DFT results

Calculations on a sheet of Ge4SSeTe2 (Pm) (2 layers) with r²SCAN (remark: doubtful) yield a conduction band minimum below the vacuum level of 4.1 eV.
Calculations on a (0001) slab of hcp Sc (20.3 Å film) with LDA yield a surface energy of 1.5 J m-2.
Calculations on ordered Ta₀.₅Nb₁.₅VC₃ (No. 12) with PBE yield an average DOS within approximately ±0.4 eV of the Fermi level of 0.424 states/eV per atom and an excess enthalpy over a mechanical mixture of C2/m TaNbC₂ and C2/m VNbC₂ of 6.598 meV per atom.
Calculations on InGaAl2O6 (R3) with PBEsol yield an electron effective mass m* of 0.29 mₑ.
With LDA, we obtain for ZnCd3Te2Se2 (Cmm2) a calculated density of 5.965 g cm⁻³, an avg. NN distance r_NN of 2.553 Å, an a of 8.609 Å, a length of lattice vector b of 8.672 Å, a unit-cell edge length c of 6.084 Å and a mean bond length at the Te site for 4-fold coordination of 2.708 Å.
As measured, bulk CuInS2 (I-42d) has a band gap of 1.5 eV (optical absorption and thermoreflectance). With PBE, we obtain for a (110) slab of chalcopyrite CuInS₂ (3.9 Å film) a calculated E_gap of 1.3 eV.
With PBEsol, we obtain for a sheet of Bi4Sb2Te7S2 a conduction band minimum below the vacuum level of 4.6 eV.
With PBE, we obtain for the (010) surface of MnP-type PtGe (Pnma) (7.4 Å film) an average DOS within approximately ±0.4 eV of the Fermi level of 0.460 states/eV per atom.
With PBE+D3(BJ), we obtain for the point defect v(S) (q = 0) (site 1 of 2) in ordered SrSe₀.₅S₀.₅ (No. 129) (32-atom cell, from the pure elements) (remark: doubtful: it includes the strain energy of another functional's geometry) a defect formation enthalpy ΔH_f of 5.7 eV.
With r2SCAN+rVV10, we obtain for a neutral Au-on-In antisite in AuInO2 (R-3m) (28-atom cell) an average DOS within approximately ±0.4 eV of the Fermi level of 0.280 states/eV per atom.
Experimentally, bulk MoAlB (Cmcm) has a band gap of 0 eV (metallic, no gap). Calculations on a (001) slab of MoAlB MAB phase (10.8 Å film) with r2SCAN+rVV10 yield a calculated E_gap of 0.0 eV.
Measurements on AlN (P63mc) find an ionisation energy of 9.5 eV (air-exposed epitaxial film, unchanged after sputter and anneal, synchrotron ARUPS). Calculations on the (10-10) surface of wurtzite AlN (P63mc) (10.8 Å film) with PBEsol yield an ionization potential of 5.8 eV.
With PET-MAD-S 1.6 (machine-learned potential), we obtain for a (112̄0) slab of ZnSiP₂ (No. 160) (3.8 Å film) a surface energy of 0.6 J m-2.
Calculations on CoIr3 (Pm-3m) with r²SCAN yield an average DOS within approximately ±0.4 eV of the Fermi level of 1.389 states/eV per atom, a G_H of 207.1 GPa, a VRH Young's modulus of 519.4 GPa, a ΔE_mix vs. Fm3̄m Ir and Fm3̄m Co of 120.0 meV per atom, a Poisson's ratio (Hill) of 0.254 and a polycrystalline P-wave velocity of 5.638 km/s.
With mBJ, we obtain for the point defect N(O) (site 4 of 4) in GeC₃O₈ (No. 5) (12.5% N) a total spin magnetic moment of the cell of 1 Bohr magnetons and a maximum local spin moment of 0.671 Bohr magnetons.
With PET-OMat-S (machine-learned potential), we obtain for ordered Na₀.₇₅Li₀.₂₅I (No. 166) a formation energy of -1.4 eV/atom.